First-principles data

1. TiMn2Al (Fm-3m), (110) surface, 10.4 Å film: DFT (PBEsol) (remark: doubtful) calculated band gap 0.00 eV
2. magnesium fluorotitanate (MgTiF$_6$) (Fm-3m, No. 225), copper at the magnesium position, on 1 of 8 sublattice sites: DFT (PBEsol) substitutional energy 6.78 eV
3. Ba$_2$Ca$_3$Ag$_2$ (C2/m, No. 12): rev-vdW-DF2 (remark: doubtful: it relaxed to a cell whose proportions differ from the given one's by over 8%; without LO-TO splitting) maximum zone-center phonon frequency (no LO-TO splitting) 158 cm^-1
4. CrAlF$_6$ (R-3, No. 148): r2SCAN+rVV10 (remark: doubtful: it includes the strain energy of another functional's geometry) ΔH$_f$ -3.50 eV per atom
5. Al$_2$Ge$_2$O$_7$ (C2/c, No. 15): PBEsol0 calculated band gap 6.24 eV
6. SrPd2In (P63/mmc), (10-10) surface, 4.0 Å film: HISS (remark: doubtful) DOS within ~0.2 eV of E$_F$ 0.456 states/eV per atom
7. Ba2PdSn6 (P-3m1), (10-10) surface, 5.9 Å film: hybrid DFT (HSE06) work function φ 3.21 eV
8. CsAuI4O12 (C2), neutral O vacancy (site 4 of 6), 36-atom cell: hybrid DFT (HSE06) calculated max. energy gap near E$_F$ 2.240 eV, calculated HOMO-LUMO energy gap ΔE$_{HL}$ 2.240 eV; vs expt.: undoped CsAuI4O12 (C2): band gap = 2.6 eV
9. YScAu$_2$Ga$_2$ (P-3m1, No. 164): optB86b-vdW DOS within ~0.2 eV of E$_F$ 0.425 states/eV per atom
10. Sc$_3$CoAu$_2$ (P4/mmm, No. 123), zirconium at the scandium position (13-fold site), on 1 of 12 sublattice sites: DFT (r2SCAN) (remark: doubtful) cell spin magnetic moment 2.39 Bohr magnetons
11. mitrofanovite Pt$_3$Te$_4$, iridium at the platinum position (next to 3 Pt and 3 Te), on 1 of 12 sublattice sites: r2SCAN+SOC (remark: doubtful: it includes the strain energy of another functional's geometry) substitutional energy 0.79 eV
12. CaPt$_3$P (Pm, No. 6), neutral phosphorus vacancy, 30-atom host supercell: r2SCAN+SOC DOS within ~0.4 eV of E$_F$ 0.335 states/eV per atom
13. In$_2$GeTe$_6$(100) surface (C2/c, No. 15), 12.4 Å thick film: hybrid DFT (HSE06) electron affinity 4.50 eV
14. cesium trifluoromethanolate (CsCOF$_3$) (P2$_1$/c, No. 14), nitrogen at the oxygen position, on 1 of 4 sublattice sites: HLE17 cell spin magnetic moment 1.012 Bohr magnetons, maximum site-projected spin moment 0.652 Bohr magnetons
15. BaCu$_4$O$_4$ (P4/nbm, No. 125), strontium at the barium position, on 1 of 4 sublattice sites: DFT (PBEsol) DOS within ~0.4 eV of E$_F$ 0.828 states/eV per atom, electron spin polarization in an energy window around E$_F$ -17.23 %, cell spin magnetic moment 6.128 Bohr magnetons, maximum site-projected spin moment 0.269 Bohr magnetons
16. CsRbTe$_3$ (Cc, No. 9), neutral rubidium interstitial, 30-atom supercell, elemental reference states: DFT (PBEsol) formation enthalpy -0.05 eV